VNb3O10 in Pm
functional: HISS
theoretical band-gap energy: 3.85 eV

Cr2Ba3O8 in R-3m
functional: DFT-HSE06
remark: doubtful: the run may have ended in a false, metastable or unconverged electronic or spin state
theoretical band-gap energy: 0.00 eV

HgAg2GeS4 in I-42m
functional: optPBE-vdW
remark: doubtful: the gap is so narrow that the bands may be crossed or inverted
theoretical band-gap energy: 0.08 eV

Pt4Mo in R-3m
functional: DFT-HSE06
theoretical band-gap energy: 0.00 eV

ZnSn2Se3 in I4/mmm
functional: DFT (LDA)
theoretical band-gap energy: 0.00 eV

C7H6ClNO2 in P-1, at 4.5 gigapascals
functional: HSE06+D3
theoretical band-gap energy: 4.36 eV

LaFeSi in P4/nmm, +1.5% biaxial strain in the (100) plane
functional: r²SCAN+SOC
theoretical band-gap energy: 0.00 eV

Ta5Cu in C2/m
functional: DFT-HSE06
theoretical band-gap energy: 0.00 eV

BaPbI in R-3m
functional: rev-vdW-DF2
theoretical band-gap energy: 0.00 eV

FePSe in P21/c
functional: DFT-HSE06
theoretical band-gap energy: 1.15 eV

BiNa2Cs in R3m
functional: DFT-HSE06
theoretical band-gap energy: 0.26 eV

Co3Ir in Pm-3m, with the lattice vectors of IrPd3
functional: rMS-RPBEl
theoretical band-gap energy: 0.00 eV

HfPd in P4/nmm, -3% biaxial strain in the (110) plane
functional: DFT-HSE06
theoretical band-gap energy: 0.00 eV

GaInNb4C2 in P-6m2, -2.4% (0001) biaxial strain
functional: DFT-HSE06
theoretical band-gap energy: 0.00 eV

HgCd2Mg3Se6 in P3m1
functional: DFT (LDA)
theoretical band-gap energy: 0.74 eV

BiSb3P4Se4 in P1
functional: HSE06+D3(BJ)
theoretical band-gap energy: 1.16 eV

RuTlRbF6 in F-43m, with the lattice vectors of KTlRuF6
functional: DFT-PBEsol
theoretical band-gap energy: 0.00 eV

C2H2Cl4 in P21/c, at 1 gigapascals
functional: r²SCAN+rVV10
theoretical band-gap energy: 5.29 eV

UReB3 in P63/mmc, +0.8% uniaxial strain along [11-20]
functional: rMS-RPBEl
theoretical band-gap energy: 0.00 eV

Sn5Co2Y4 in C2/m, +0.5% (010) biaxial strain
functional: DFT-HSE06
theoretical band-gap energy: 0.00 eV

TiPt4S4Se6 in P3m1
functional: GFN1-xTB (tight binding)
remark: doubtful: the gap is so narrow that the bands may be crossed or inverted
theoretical band-gap energy: 0.12 eV

BiLa in Fm-3m
functional: PBEsol+SOC
theoretical band-gap energy: 0.00 eV
observed: band gap 0 eV (NaCl type, a metal, no gap)

hexagonal CdTe
functional: DFT-HSE06
theoretical band-gap energy: 1.54 eV
observed: CdTe (P63mc): band gap 1.47 eV (film, UV-Vis absorption)

Bi2Sr3Se4Te2 in R-3m
functional: r²SCAN+D4
theoretical band-gap energy: 1.08 eV

CuAg2PO4 in P1
functional: ωB97X
theoretical band-gap energy: 6.74 eV

Hg2YbP2 in P-3m1
functional: DFT-HSE06
theoretical band-gap energy: 0.00 eV

MnB4 in Immm
functional: DFT-r2SCAN
theoretical band-gap energy: 0.00 eV

Sc3As4 in I-43d
functional: BLYP
theoretical band-gap energy: 0.00 eV

Sn3Ge12Si in P3m1
functional: BLYP
theoretical band-gap energy: 0.00 eV

SbNi2GaO6 in R3
functional: PBEsol+SOC
theoretical band-gap energy: 0.46 eV

GaPtV in Cmcm, ε_[010] = -4.5%, uniaxial
functional: HSE12s
theoretical band-gap energy: 0.00 eV

rutile VO2 in P42/mnm, strained +3.6% in shear between [110] and [001]
functional: DFT (LDA)
theoretical band-gap energy: 0.00 eV
observed: unstrained VO2 (monoclinic, P21/c): optical gap 0.62 eV (semiconducting phase, just below the 340 K transition, optical measurements)